When ZrSi2 in Cmcm (c < a < b setting) is calculated with DFT (r2SCAN), the lattice constant b is 14.868 Å. In the lab, it shows a = 3.706, b = 14.735, c = 3.672 Å (diffraction, on the paper's own axes).